Task: estimate the r2SCAN+rVV10 result for Ga4Au3PdY2 [P-4m2] (constrained to the Y2PdCu3Ga4 lattice).
Answer: DOS within ~0.2 eV of E_F 0.413 states/eV per atom

Q: What does PBEsol0 give for Al3GaInP5 [R3m]?
A: The calculated smallest direct gap is 2.837 eV.

Q: What does HSE06 give for Na2SiSe3 [Cmc2_1] ((001) biaxial strain, ε = -1%)?
A: The effective mass of electrons is 0.30 m_0.

Q: What does PET-OMat-S (machine-learned potential) give for Cs2PdHgBr6 [I4/mmm] (-1% uniaxial strain along [100])?
A: The volume is 36.7 Å³/atom.

Task: estimate the PBEsol result for Zr2Ti2S7Se [Cm] (at 4 GPa).
Answer: volume 19.5 Å³/atom

Q: What does EAM (force field) give for Al7Ti [Fm-3m]?
A: The lowest zone-center optical phonon frequency (negative if imaginary) is 121.3 cm-1.

Q: What does PBEsol give for Ir3UB2 [P6/mmm] (+0.5% [0001] uniaxial strain)?
A: The mean transverse strain ε_trans is -0.173 %.

Q: What does AM05 give for YSbCu2Te4 [P2/m]?
A: The E_f is -0.43 eV atom⁻¹.

Q: What does LDA give for L12 Fe3Ge (-2% [001] uniaxial strain)?
A: The DOS within ~0.2 eV of E_F is 1.169 states/eV per atom, the average electron speed at the Fermi level is 1.828 10⁵ m/s, the spin polarization ratio near the Fermi energy is -41.19 %, the maximum site-projected spin moment is 1.934 Bohr magnetons, the magnetocrystalline anisotropy per atom (positive favours an easy axis over an easy plane) is -0.036 meV atom⁻¹ and the magnetocrystalline anisotropy energy density (positive for an easy axis) is -0.518 MJ/m³.
Experimentally, unstrained Fe3Ge (Pm-3m) has an ordered moment of 2.2 μB (for Fe, by magnetisation measurements).

Task: estimate the MS-B86bl result for TaNbN2 [P-3m1] (-0.75% biaxial strain in the (11-20) plane).
Answer: calculated bandgap energy 0.00 eV

Task: estimate the r2SCAN result for AlCuZr [Imma] (-3% [010] uniaxial strain).
Answer: a-axis length 5.150 Å, unit cell dimension b 5.087 Å, length of lattice vector c 7.278 Å, D_calc 6.332 g/cm3, mean NN distance 2.700 Å and d_min(Cu–first shell) 2.566 Å

Q: What does SevenNet-l3i5 (machine-learned potential) give for HgKNO3Cl2 [P6_3/mmc]?
A: The E_f is -0.86 eV atom⁻¹.